DFT results

| Compound | Space group | System | Method | Result | measured |
|---|---|---|---|---|---|
| Ag3Fe3Sb2 | P4mm | - | DFT (PBEsol) | formation energy per atom 0.15 eV atom⁻¹ | - |
| 2H-tungsten(IV) selenide | - | +3% biaxial strain in the (0001) plane | GFN1-xTB (tight binding) | cell volume per atom 19.8 Å3/atom | unstrained WSe2 (P63/mmc): volume 20.26 Å³/atom (diffraction) |